First-principles data

- BaSnO3 (001) surface (C2/c, No. 15), t_film = 11.0 Å: hybrid DFT (HSE06) theoretical direct band gap 3.398 eV; vs experiment: bulk BaSnO3 (cubic perovskite, Pm-3m): smallest direct gap = 3.5 eV (approximate)
- Hf3S4Se2 (P31m, No. 157), freestanding sheet, 3-layer: HSEsol theoretical direct band gap 2.220 eV
- CdZn3S4 (R3m), (11-20) surface, 9.6 Å film: DFT-LDA theoretical direct band gap 1.962 eV; vs experiment: Cd0.25Zn0.75S (alloy, P63mc): band gap = 3.2 eV (film, optical absorption)
- Cd4SnSe5 (100) surface (I4/mmm, No. 139), t_film = 4.0 Å: r²SCAN+rVV10 theoretical direct band gap 1.532 eV
- KAgC2 (110) surface (P4/mmm, No. 123), t_film = 9.0 Å: hybrid DFT (HSE06) theoretical direct band gap 3.544 eV
- Sc2Ga3AlN6 (C2/m, No. 12): hybrid DFT (HSE06) theoretical direct band gap 2.990 eV
- BiAlO3, (001)-oriented film, thickness: approx. 10 Å, indexing: ordered cell, substitution: Ga for outermost Bi: DFT (r2SCAN) theoretical direct band gap 2.750 eV
- Cs2Ni3S4 (Fmmm, No. 69): hybrid DFT (HSE06) theoretical direct band gap 2.801 eV